Calculated properties

compound, space group, method, result, lab value
copper chromium disulfide (CuCrS2), #160, DFT-r2SCAN, maximum sphere-projected spin moment 2.75 Bohr magnetons, "ordered moment 2.37 μB (for Cr, by neutron diffraction)"
GdSe4SiTl, #4, r2SCAN+rVV10, maximum sphere-projected spin moment 7.00 Bohr magnetons; average spin splitting in the highest 1 eV of occupied states 0.010 eV; mean spin splitting ⟨ΔE_s⟩ of the empty bands (lowest 1 eV) 0.008 eV; energy difference E_non-AM − E_AM between the most stable non-altermagnetic and altermagnetic orders 0.0 meV per magnetic atom, -